Simulation summary

NaRbPH (P3m1, #156) by MACE-MPA-0 (machine-learned potential) => elastic stiffness coefficient c<sub>44</sub> 7.43 GPa, VRH Poisson's ratio 0.259, polycrystalline longitudinal elastic wave velocity v<sub>l</sub> 3.674 km s⁻¹, polycrystalline shear wave velocity 2.095 km s⁻¹, Debye temperature from elastic constants 238.4 K
La<sub>2</sub>Zn (P4/mmm, #123) by HSE (remark: without LO-TO splitting) => highest phonon wavenumber at q = 0 (without LO–TO splitting) 119 cm⁻¹
PtRu<sub>7</sub> (P-6m2, #187) by PET-OMAD-S (machine-learned potential) (remark: without LO-TO splitting) => highest phonon wavenumber at q = 0 (without LO–TO splitting) 262 cm⁻¹
NbTaZr<sub>2</sub>O<sub>8</sub>F<sub>2</sub> (P2, #3), ε<sub>biax</sub> = +1.5% in the (001) plane by r²SCAN => lowest optical-branch frequency at the BZ center (negative for an imaginary mode) 100.6 cm⁻¹
β-cristobalite-type GeO<sub>2</sub> (I-42d, #122), +1.2% axial strain in the [001] direction by DD-RSH-CAM => theoretical bandgap energy 8.65 eV; vs measured: unstrained GeO2 (rutile, P42/mnm): band gap = 4.6 eV (single crystal, spectroscopic ellipsometry)
Sr2NiI6 (C2/m) by rVV10 => volume 35.9 Å^3/atom
ZrTiZnN (P2/m) by DFT-LDA => density of states N(E) averaged over approximately E<sub>F</sub> ± 0.4 eV 0.578 states/eV per atom
BaGeN (R-3m, #166) by HSE => density of states N(E) averaged over approximately E<sub>F</sub> ± 0.2 eV 0.854 states/eV per atom